Calculations on Ni₅W₂O₁₂ (nickel tungsten oxide) [P3̄1m, trigonal] with r²SCAN+U yield a volume of 10.5 Å³ per atom.
With r²SCAN, we obtain for CaPd₂P₂ (calcium palladium phosphide) [I4/mmm, tetragonal] a density of 6.28 g/cm³, an energy above competing phases of -10 meV/atom, a cohesive energy of 4.34 eV/atom and a states at Fermi level of 0.35 per eV per atom.
Calculations on Bi₇Sb (bismuth antimonide) [R3m, rhombohedral] with r²SCAN+D4 yield a calculated excess of a free layer's least direct gap over its band gap of 0.00 eV, a depth of a free layer's highest filled level below the vacuum's of 4.36 eV, a step in the vacuum level across a free layer of 0.15 eV, a calculated excess of a free layer's band gap over the crystal's of 1.01 eV and a net moment of a free layer of 0 μB per nm².
Calculations on BaCu₂O₂ (barium copper oxide) [Pna2₁, orthorhombic] with r²SCAN yield a volume of 19.2 Å³ per atom. As measured, BaCu2O2 (I41/amd) has a volume of 16.48 Å³/atom (diffraction).
Calculations on Mn2VO6 [P42/mnm] with r²SCAN+U yield a net moment of 0.78 μB per atom.
With r²SCAN, we obtain for Ca₂AuN (calcium gold nitride) [Cmcm, orthorhombic] a bulk modulus of 65 GPa.
Calculations on Fe₂MnO₂F₄ [Pbcn, orthorhombic] with a study of an altermagnet's splitting in HSE06 (with r²SCAN+U+rVV10's k-mesh correction) (remark: from a coarse k-mesh) yield a mean altermagnetic splitting in HSE06 of 0.002 eV.
With r²SCAN, we obtain for CoFe₂Se₄ (cobalt iron selenide) [I4̄, tetragonal] a largest atomic moment of 3.50 μB and a magnetisation of 0.21 T.
Calculations on RbTlBr3 [P21/m] with r²SCAN+rVV10 yield a net moment of 0.00 μB per atom.
Calculations on SrMg₂Sb₂ (strontium magnesium antimonide) [P3̄m1, trigonal] with PBE yield a calculated least direct gap of 1.51 eV.
Calculations on intermetallic Pt₃Ga [I4/mcm, tetragonal] with r²SCAN yield a volume of 15.0 Å³ per atom. In the lab, Pt3Ga (P4/mbm) shows a volume of 14.76 Å³/atom (diffraction).
Calculations on Sr₄ThRu₃O₁₂ (strontium thorium ruthenium oxide) [P2₁/c, monoclinic] with r²SCAN yield a volume of 13.4 Å³ per atom.
Calculations on CsCuF₄ (cesium copper fluoride) [P4/mmm, tetragonal] with HSE06 yield a net moment of 0.00 μB per atom.
With r²SCAN, we obtain for Ca₉Si₃Sb₂ [P3̄m1, trigonal] a net moment of 0.00 μB per atom.
With r²SCAN, we obtain for CrTiSbO6 [P42nm] a volume of 10.7 Å³ per atom.
With r²SCAN+rVV10, we obtain for ThNBr [P6₃/mmc, hexagonal] (spin-paired calculation) a volume of 22.1 Å³ per atom.
With r²SCAN+U, we obtain for Ba2NbMoO6 [P42/mmc] an energy of formation of -3.00 eV per atom.
Calculations on BaFe2N2 [I4/mmm] with r²SCAN yield a lead of parallel spins over the best other order of -390 meV per magnetic atom.
Calculations on Na₃CoO₄ (sodium cobalt oxide) [P1̄, triclinic] with r²SCAN yield a largest atomic moment of 1.30 μB.
With r²SCAN+U, we obtain for NaNiGaF₆ (sodium nickel gallium fluoride) [P312, trigonal] (remark: the magnetic order is undecided) a largest atomic moment of 1.75 μB, a magnetisation of 0.21 T and a lead of parallel spins over the best other order of 0.0 meV per magnetic atom.
With r²SCAN, we obtain for Rb₂MnPtF₆ (rubidium manganese platinum fluoride) [I4/mmm, tetragonal] a largest atomic moment of 3.97 μB, a magnetisation of 0.00 T and a lead of parallel spins over the best other order of -18 meV per magnetic atom.
Calculations on elpasolite AlLiK₂F₆ with an optimally tuned hybrid (PBE-based) yield a calculated excess of the least direct gap over the band gap, by the optimally tuned hybrid of 0.00 eV, a tuned share of exact exchange at short range of 46.7 % and a spread of the Wannier function that it's tuned on of 0.68 Å².
Calculations on intermetallic Ce₂Mn₂Cu₉Zn₆ [R3̄m, rhombohedral] with PBE yield a volume of 15.0 Å³ per atom.
Calculations on BOBr [P41] with r²SCAN yield a volume of 23.4 Å³ per atom.